platinum difluoride (Pbca); DFT-r2SCAN; V/N 13.3 Å3/atom
Cs2KAs (P213); DFT-PBE; V/N 45.0 Å3/atom
Mn₇Cl₁₂ (P-3m1); r2SCAN+U+rVV10; V/N 22.6 Å3/atom
ScPd₂Ga (Fm-3m); DFT-PBE; V/N 16.3 Å3/atom [measured: volume = 15.97 Å³/atom (diffraction)]
CsFeF4 (P4/mmm); DFT-PBE; V/N 17.8 Å3/atom
NaIO4 (P21/c); DFT-PBEsol; V/N 12.9 Å3/atom [measured: NaIO4 (I41/a): volume = 14.18 Å³/atom (diffraction)]
P8Cl (C2/m); r2SCAN+rVV10; V/N 20.6 Å3/atom
titanium orthosilicate (I4₁md); DFT-HSE06; V/N 9.0 Å3/atom